rhombohedral Ge11Si2Sn (R3m, rhombohedral) was studied in optPBE-vdW (remark: doubtful: it includes the strain energy of another functional's geometry), where its formation energy equals 0.05 eV per atom.
PbZrO3 (R-3c) was studied in DFT (PBEsol), where its average electron effective mass equals 0.41 m_e.
chalcopyrite copper indium sulfide (I-42d, tetragonal) was studied in PET-OMAD-S (machine-learned potential), where its formation energy equals -0.51 eV per atom. As measured, it has a formation enthalpy of -222 kJ/mol (give or take 0.034, from 902 to 1,110 K, by Knudsen-cell mass spectrometry).
Within rigid-ion Morse (force field), tetragonal BaO5Sr4 (I4/m, tetragonal) is found to have a C44 of 25.23 GPa, a νH of 0.272, a longitudinal sound velocity vl (polycrystalline) of 4.792 km s⁻¹, an isotropic aggregate VS of 2.683 km s⁻¹ and a Debye temperature from elastic wave velocities of 340.7 K.
monoclinic Ge7Si2Sn3 (Cm, monoclinic) ((010) biaxial strain, ε = -1%) was studied in DFT (r2SCAN), where its longest Ge bond length in the first coordination shell equals 2.640 Å and its out-of-plane strain ε⊥ for the (010) orientation equals 0.479 %.
Within DFT (r2SCAN), rhombohedral N2NbTiZr (R3m, rhombohedral) is found to have a formation energy of -1.50 eV per atom.
Within HISS, Pt2Mo-type Ni2V is found to have a calculated bandgap energy of 0.00 eV.
rhombohedral AlTaW6 (R-3m, rhombohedral) was studied in DFT (PBEsol), where its DOS within ~0.2 eV of EF equals 0.610 states/eV per atom, its G_VRH equals 108.7 GPa, its Young's modulus (Voigt–Reuss–Hill average) equals 288.2 GPa, its C11 equals 442.4 GPa, its C12 equals 208.9 GPa and its C13 equals 179.2 GPa.
trigonal Ir7Ni2Rh (P3m1, trigonal) was studied in hybrid DFT (HSE06), where its calculated bandgap energy equals 0.00 eV.
ScAu6Zn (P4/mmm) was studied in DFT (PBEsol), where its lowest zone-centre optic mode frequency (negative when imaginary) equals 49.20 cm^-1.
Within vdW-DF, NTi2Zn MAX phase (+1.12% [0001]/[11-20] shear strain) is found to have a DOS within ~0.2 eV of EF of 0.591 states/eV per atom, a strain energy per atom of 0.490 meV atom⁻¹ and a shearing stress (τ) of 0.997 GPa.
cubic Be3PbS4 (P-43m, cubic) was studied in DFT (r2SCAN), where its calculated minimum vertical band gap equals 1.856 eV.